First-principles data

nickel orthotellurate (Ni₃TeO₆) (space group R3, no. 146), geometry optimized at the r²SCAN+U level by HLE17 → theoretical electronic band gap 1.88 eV [measured: optical gap 2.6 eV (roughly, the onset of strong interband transitions, at 4.2 and 300 K, from optical transmittance, on a single crystal)]
palladium(II) selenide (PdSe) (space group P4₂/mbc, no. 135), geometry: r2SCAN by LC-ωPBE → theoretical minimum direct energy gap 5.24 eV